{"formula": "MgSc₂O₄", "sg": "Fd3̄m", "xc": "r2SCAN", "mass density [g/cm^3]": 3.54, "formation energy with respect to competing phases [meV/atom]": 45, "crystal binding energy relative to isolated atoms [eV atom⁻¹]": 6.58}
{"formula": "TaS", "sg": "P6̄m2", "xc": "r2SCAN", "mass density [g/cm^3]": 11.53, "crystal binding energy relative to isolated atoms [eV atom⁻¹]": 6.26, "electronic density of states at the Fermi level N(EF) [per eV per atom]": 0.583, "expt.": "TaS (phase not stated): density = 9.2 g/cm³"}
{"formula": "Ca₃InO", "sg": "Pm3̄m", "xc": "r2SCAN", "mass density [g/cm^3]": 3.63, "formation energy with respect to competing phases [meV/atom]": -2, "crystal binding energy relative to isolated atoms [eV atom⁻¹]": 3.87, "electronic density of states at the Fermi level N(EF) [per eV per atom]": 0.62}
{"formula": "Y₃Te₂Se", "sg": "P3̄m1", "xc": "r2SCAN", "mass density [g/cm^3]": 6.06, "formation energy with respect to competing phases [meV/atom]": 56, "crystal binding energy relative to isolated atoms [eV atom⁻¹]": 4.91, "electronic density of states at the Fermi level N(EF) [per eV per atom]": 0.61}
{"formula": "Co₄Nb₂O₉", "sg": "P3̄c1", "xc": "r2SCAN+U", "mass density [g/cm^3]": 5.73, "formation energy with respect to competing phases [meV/atom]": 1}
{"formula": "ordered Hf₀.₅Zr₀.₅O₂", "sg": "I4̄m2", "xc": "r2SCAN", "mass density [g/cm^3]": 6.51, "formation energy with respect to competing phases [meV/atom]": 41, "crystal binding energy relative to isolated atoms [eV atom⁻¹]": 7.63}
{"formula": "SrMn₂O₃", "sg": "P3̄m1", "xc": "r2SCAN+U", "mass density [g/cm^3]": 5.32}
{"formula": "LiInSi", "sg": "F4̄3m", "xc": "r2SCAN+rVV10", "mass density [g/cm^3]": 4.12, "formation energy with respect to competing phases [meV/atom]": 180, "crystal binding energy relative to isolated atoms [eV atom⁻¹]": 3.09}
{"formula": "ordered Hg₀.₅Cd₀.₅Te", "sg": "I4̄2d", "xc": "r2SCAN+rVV10", "mass density [g/cm^3]": 6.81, "formation energy with respect to competing phases [meV/atom]": 5, "crystal binding energy relative to isolated atoms [eV atom⁻¹]": 2.10}
{"formula": "Be₂PH", "sg": "Cmcm", "xc": "r2SCAN", "mass density [g/cm^3]": 1.69, "formation energy with respect to competing phases [meV/atom]": 30, "crystal binding energy relative to isolated atoms [eV atom⁻¹]": 3.54}
{"formula": "CaIrH₃", "sg": "Cmcm", "xc": "r2SCAN", "mass density [g/cm^3]": 7.59, "formation energy with respect to competing phases [meV/atom]": 144, "crystal binding energy relative to isolated atoms [eV atom⁻¹]": 3.74, "electronic density of states at the Fermi level N(EF) [per eV per atom]": 0.20}
{"formula": "Ac₂BeO₄", "sg": "Pnma", "xc": "r2SCAN", "mass density [g/cm^3]": 9.15, "crystal binding energy relative to isolated atoms [eV atom⁻¹]": 6.59}
{"formula": "Rb₂AgAlSb₂", "sg": "Ibam", "xc": "r2SCAN+rVV10", "mass density [g/cm^3]": 4.85, "crystal binding energy relative to isolated atoms [eV atom⁻¹]": 2.80}
{"formula": "half-Heusler ZrNiGe", "xc": "r2SCAN", "mass density [g/cm^3]": 7.36, "formation energy with respect to competing phases [meV/atom]": -96, "crystal binding energy relative to isolated atoms [eV atom⁻¹]": 5.60}
{"formula": "Sc₂O₃", "sg": "Pna2₁", "xc": "r2SCAN", "mass density [g/cm^3]": 3.72, "formation energy with respect to competing phases [meV/atom]": 95, "crystal binding energy relative to isolated atoms [eV atom⁻¹]": 7.08, "expt.": "Sc2O3 (Ia-3): density = 3.86 g/cm³ (calculated theoretical (pore-free) density), cohesive energy = 7.03 eV per atom (with the zero-point motion left in, extrapolated to 0 K, from enthalpies of formation and atomisation)"}
{"formula": "Pt2Ga3", "sg": "P63/mmc", "xc": "PBEsol", "mass density [g/cm^3]": 11.74, "electronic density of states at the Fermi level N(EF) [per eV per atom]": 0.47}
{"formula": "3C-AlN", "xc": "r2SCAN", "mass density [g/cm^3]": 3.26, "formation energy with respect to competing phases [meV/atom]": 24, "crystal binding energy relative to isolated atoms [eV atom⁻¹]": 5.80, "expt.": "AlN (P63mc): density = 3.3 g/cm³ (ceramic, 99% purity), cohesive energy = 267 kcal/mol"}
{"formula": "Ag₉Si₂O₈(NO₃)", "sg": "P1", "xc": "r2SCAN+rVV10", "mass density [g/cm^3]": 6.50, "formation energy with respect to competing phases [meV/atom]": 6, "crystal binding energy relative to isolated atoms [eV atom⁻¹]": 4.18}
{"formula": "Mn₆Co₅Ge", "sg": "Cmmm", "xc": "r2SCAN", "mass density [g/cm^3]": 7.96, "formation energy with respect to competing phases [meV/atom]": 43, "crystal binding energy relative to isolated atoms [eV atom⁻¹]": 4.10, "electronic density of states at the Fermi level N(EF) [per eV per atom]": 0.56}
{"formula": "Ag₂Rh₄Ir₆Sb₈Te₇Se₉", "sg": "P3", "xc": "r2SCAN+rVV10", "mass density [g/cm^3]": 9.41, "formation energy with respect to competing phases [meV/atom]": 40, "crystal binding energy relative to isolated atoms [eV atom⁻¹]": 4.31, "electronic density of states at the Fermi level N(EF) [per eV per atom]": 0.04}
{"formula": "Bi2SeS2", "sg": "Pnma", "xc": "r2SCAN", "mass density [g/cm^3]": 6.67, "formation energy with respect to competing phases [meV/atom]": 11, "crystal binding energy relative to isolated atoms [eV atom⁻¹]": 3.02}
{"formula": "MgTa₂S₄", "sg": "Pnnm", "xc": "r2SCAN", "mass density [g/cm^3]": 6.83, "formation energy with respect to competing phases [meV/atom]": -3, "crystal binding energy relative to isolated atoms [eV atom⁻¹]": 5.55}
{"formula": "SrAg2SiSe4", "sg": "Ama2", "xc": "r2SCAN", "mass density [g/cm^3]": 5.40, "formation energy with respect to competing phases [meV/atom]": -3, "crystal binding energy relative to isolated atoms [eV atom⁻¹]": 3.66}
{"formula": "Sc₂TeSe₂", "sg": "Immm", "xc": "r2SCAN+rVV10", "mass density [g/cm^3]": 4.70, "formation energy with respect to competing phases [meV/atom]": 33, "crystal binding energy relative to isolated atoms [eV atom⁻¹]": 5.03}
{"formula": "LaSbSe", "sg": "P4/nmm", "xc": "r2SCAN+rVV10", "mass density [g/cm^3]": 6.75, "formation energy with respect to competing phases [meV/atom]": 7, "crystal binding energy relative to isolated atoms [eV atom⁻¹]": 5.01, "electronic density of states at the Fermi level N(EF) [per eV per atom]": 0.07}
{"formula": "W₅Re₃", "sg": "P4̄m2", "xc": "r2SCAN", "mass density [g/cm^3]": 19.67, "crystal binding energy relative to isolated atoms [eV atom⁻¹]": 7.77, "electronic density of states at the Fermi level N(EF) [per eV per atom]": 0.847}
{"formula": "NaHf₂BO₂", "sg": "P3̄m1", "xc": "r2SCAN", "mass density [g/cm^3]": 9.16, "formation energy with respect to competing phases [meV/atom]": 92, "crystal binding energy relative to isolated atoms [eV atom⁻¹]": 6.36, "electronic density of states at the Fermi level N(EF) [per eV per atom]": 0.15}
{"formula": "RbTiO(NO₃)₃", "sg": "P2₁", "xc": "r2SCAN+rVV10", "mass density [g/cm^3]": 2.60, "formation energy with respect to competing phases [meV/atom]": 12, "crystal binding energy relative to isolated atoms [eV atom⁻¹]": 4.40}
{"formula": "Dy₄MgAl₂ZrO₁₂", "sg": "P1̄", "xc": "r2SCAN+rVV10", "mass density [g/cm^3]": 7.59}
{"formula": "Mg₂Rh₃Al₅", "sg": "R3̄m", "xc": "r2SCAN", "mass density [g/cm^3]": 5.66, "formation energy with respect to competing phases [meV/atom]": 106, "crystal binding energy relative to isolated atoms [eV atom⁻¹]": 4.43, "electronic density of states at the Fermi level N(EF) [per eV per atom]": 0.26}
{"formula": "Na₉Be₃B₁₀O₂₁(BO₃)", "sg": "R3", "xc": "r2SCAN", "mass density [g/cm^3]": 2.26, "formation energy with respect to competing phases [meV/atom]": 81, "crystal binding energy relative to isolated atoms [eV atom⁻¹]": 5.81}
{"formula": "BaCuOSe", "sg": "Cmme", "xc": "r2SCAN", "mass density [g/cm^3]": 5.62, "formation energy with respect to competing phases [meV/atom]": 257, "crystal binding energy relative to isolated atoms [eV atom⁻¹]": 4.22, "electronic density of states at the Fermi level N(EF) [per eV per atom]": 0.59}